Computed values

[revPBE] (11-20)-oriented hexagonal cadmium sulphide surface, 4.2 Å thick film: ionization potential = 6.09 eV [measured: CdS (P63mc): ionisation energy 7.21 eV]
[DFT-PBEsol] Sc3Al2N5 in Immm: calculated band gap = 0.46 eV
[PET-OMat-S (machine-learned potential)] ZrNbW2N4 in Pmm2, neutral H interstitial defect (H(i)), 32 atoms per supercell, pure elements as reference: defect formation energy = 1.39 eV
[SevenNet-l3i5 (machine-learned potential)] Sc2Ni2Sn in P4/mbm, (100) surface, 3.6 Å film: surface energy = 1.24 J/m²
[PET-OMat-S (machine-learned potential)] Ga2Al3P2As3 in Cm: energy of formation = -0.46 eV per atom
[DFT (LDA)] SnSb2Se2Te2 in R3m, In atom occupying a Sn lattice site (In(Sn)), substitution level 1/4: calculated gap between filled and empty levels = 0.000 eV
[MEAM (force field)] ω-titanium: volume = 17.7 Å³ per atom [measured: Ti (P63/mmc): volume 17.66 Å³/atom (diffraction)]
[DFT-PBEsol] Ga2Al2As3P in Pm: mean distance from As to its 4 nearest neighbours = 2.448 Å, mean distance from P to its 4 nearest neighbours = 2.387 Å